DFT results

At the DD-r2SCANH level, C4Cl3CoO4Si (space group No. 146) shows a calculated minimum direct band gap of 7.480 eV.
At the HSE06 level, ordered CdS0.25Te0.75 (space group No. 160) shows a calculated minimum direct band gap of 1.097 eV.
According to LAK, Bi3ClO4 (space group No. 123) has a calculated minimum direct band gap of 2.090 eV.
At the r2SCAN+D3(BJ) level, the beryllium selenide BeSe (space group No. 164) shows a calculated minimum direct band gap of 4.768 eV. In experiments on BeSe (zincblende, F-43m), the smallest direct gap is 5.5 eV (direct gap at zone centre).
According to CAM-B3LYP, In3Ga4AlAs8 (space group Pm) (+1% biaxial strain in the (010) plane) has a calculated minimum direct band gap of 2.840 eV.
At the r2SCAN+D3(BJ)-ATM level, C12H16CdN2O8 (space group No. 12) shows a calculated minimum direct band gap of 3.811 eV.
According to AK13, the cadmium mercury zinc telluride Cd2HgZn2Te5 (space group No. 160) has a calculated minimum direct band gap of 1.110 eV.
According to HSE06, the beryllium mercury zinc selenide Be2HgZn2Se5 (space group No. 160) (+1.5% uniaxial strain along [11-20]) has a calculated minimum direct band gap of 1.541 eV.
At the PBEsol+D3(BJ) level, the strontium bismuth oxide SrBi2O6 (space group No. 162) (+3% uniaxial strain along [11-20], other dimensions held) shows a calculated minimum direct band gap of 1.322 eV.
At the evGW0@r2SCAN level, the magnesium mercury lead selenide MgHg2Pb2Se5 (space group No. 119) shows a calculated minimum direct band gap of 1.413 eV.
According to HSE06, the potassium barium arsenide KBaAs (space group No. 189) has a calculated minimum direct band gap of 1.189 eV.
According to DD-RSH-CAM, C3H20N4O10 (space group No. 42) (at 4 GPa) has a calculated minimum direct band gap of 10.24 eV.
According to r2SCAN, Ag3NbSe2Te2 (space group No. 42) has a calculated minimum direct band gap of 0.951 eV.
At the HSE06 level, MgZnO2 (space group P3m1) shows a calculated minimum direct band gap of 3.519 eV. As measured, MgZnO2 (alloy, P63mc) has a band gap of 4.5 eV (film).
At the r2SCAN+D4 level, thiourea (CH4N2S) (space group No. 62) (at 1.5 GPa) shows a calculated minimum direct band gap of 3.626 eV.
At the HSE06 level, GaInSTe (space group No. 46) (at 1.5 GPa) shows a calculated minimum direct band gap of 0.700 eV.